At the PET-OMat-S (machine-learned potential) level, Ti2CN [R-3m] ((0001) biaxial strain, ε = +2.25%) shows a V/N of 10.2 A^3/atom. According to DFT-r2SCAN, TaHfC2 [Pm] has a V/N of 11.7 A^3/atom. According to PBE+D3(BJ), Hg2AsCl [R3m] has a V/N of 30.4 A^3/atom. In experiments on TiLaKO4 (P4/nmm), the volume is 14.20 Å³/atom (298 K, diffraction). According to DFT (LDA), layered perovskite TiLaKO4 has a V/N of 13.5 A^3/atom. Experiment gives WS2 (P63/mmc) a volume of 17.68 Å³/atom (diffraction). According to rev-vdW-DF2, 2H-WS2 [P63/mmc] has a V/N of 18.1 A^3/atom. According to DFT-PBEsol, GaAl3O6 [R3] (at p = 4 GPa) has a V/N of 8.7 A^3/atom. According to DFT-PBEsol, TaScMg2 [Pmm2] ((001) biaxial strain, ε = +0.8%) has a V/N of 20.3 A^3/atom. According to DFT-PBE, Sn2CuAgNi4 [R-3m] (uniaxial strain ε = +1.6% along [1-100]) has a V/N of 14.2 A^3/atom. At the rigid-ion Morse (force field) level, TiSi3O8 [P3m1] (uniaxial strain ε = +1.2% along [1-100]) shows a V/N of 18.6 A^3/atom. When unstrained KHF2 (I4/mcm) is measured, the volume is 13.68 Å³/atom (diffraction). According to DFT-PBE, KHF2 [I4/mcm] (+2.4% biaxial strain in the (110) plane) has a V/N of 14.8 A^3/atom. At the CHGNet 0.3.0 (machine-learned potential) level, NiCo3Si4 [R3] ((0001) biaxial strain, ε = +0.75%) shows a V/N of 11.1 A^3/atom. In the lab, unstrained In3Cu7 (P-1) shows a volume of 14.67 Å³/atom (diffraction). At the PET-OMAD-S (machine-learned potential) level, In3Cu7 [C2] (uniaxial strain ε = -1% along [010]) shows a V/N of 14.2 A^3/atom. According to MACE-MPA-0 (machine-learned potential), Ta5P6 [P63/mcm] ((10-10) biaxial strain, ε = +1.5%) has a V/N of 16.5 A^3/atom. At the DFT-PBE level, MgPtAgGa [F-43m] (at 4 GPa) shows a V/N of 16.1 A^3/atom. In experiments on PtSi (Pnma), the volume is 14.95 Å³/atom (diffraction). According to PET-OMat-S (machine-learned potential), MnP-type PtSi has a V/N of 15.3 A^3/atom. At the DFT-PBEsol level, TaTiC2 [Pmmn] (uniaxial strain ε = +0.8% along [100]) shows a V/N of 10.5 A^3/atom.